Calculated properties

zinc-blende beryllium selenide (space group No. 216) was studied in HSE06, where its theoretical band gap equals 3.52 eV. When BeSe (F-43m) is measured, the band gap is 4.2 eV.
HgCdMgTe3 (space group No. 44) was studied in PBEsol, where its maximum zone-centre phonon frequency ω_max of the modelled cell equals 257.4 cm⁻¹.
Within LDA, PbSe2 (space group Fd-3m) is found to have a density of states within about 0.4 eV of the Fermi energy of 0.780 states/eV per atom.
Zr4PN3 (space group Pm-3m) was studied in PBEsol, where its atomic volume equals 13.4 Å3/atom.
NaBaP (space group P-62m) was studied in r2SCAN, where its theoretical min. direct gap equals 1.211 eV.
Within LDA, Y6P3Te2S (space group No. 12) (remark: doubtful: it includes the strain energy of another functional's geometry) is found to have a formation energy from the elements of -1.74 eV atom⁻¹.
LaCaS2 (space group No. 123) was studied in vdW-DF3-opt2 (remark: without LO-TO splitting), where its maximum zone-center phonon frequency (no LO-TO splitting) equals 278 cm⁻¹.
In2AuTi (space group No. 123) was studied in LDA, where its atomic volume equals 18.2 Å3/atom.
Within MACE-MPA-0 (machine-learned potential), VAg2PO6 (space group No. 12) is found to have an atomic volume of 13.3 Å3/atom. When VAg2PO6 (C2/m) is measured, the volume is 12.33 Å³/atom (diffraction).
Within HSE06, 10H-silicon carbide (space group No. 156) (pressure: 12 GPa) is found to have a theoretical min. direct gap of 4.171 eV. In experiments on SiC (3C, F-43m) at ambient pressure, the smallest direct gap is 6.0 eV (298 K).
Within PBEsol, In6AlAs6Sb (space group R3m) is found to have a shear modulus (VRH average) of 25.95 GPa, a VRH Young's modulus of 67.25 GPa, a C11 of 93.54 GPa, a C12 of 38.18 GPa, a C13 of 31.89 GPa and a C33 of 103.0 GPa.
Within HSE06, Al2YSc2N5 (space group No. 160) is found to have a lattice parameter a of 3.118 Å, a cell parameter along the c axis of 38.09 Å, a density of 4.705 g/cm3, a ⟨dNN⟩ of 2.181 Å, a shortest Al–neighbor distance in the first coordination shell of 2.113 Å and a longest Al bond length in the first coordination shell of 2.139 Å.
ZnCu2SiS2Te2 (space group No. 42) was studied in LDA, where its atomic volume equals 20.9 Å3/atom.
Sn3Ge2Si7 (space group No. 8) was studied in r2SCAN, where its formation energy from the elements equals 0.11 eV atom⁻¹.
Within PBEsol, In2Al3As3P2 (space group R3m) (at 1.5 GPa) is found to have a static relative permittivity of 12.3.
Within r2SCAN, TiPd7 (space group Fm-3m) is found to have an atomic volume of 14.9 Å3/atom.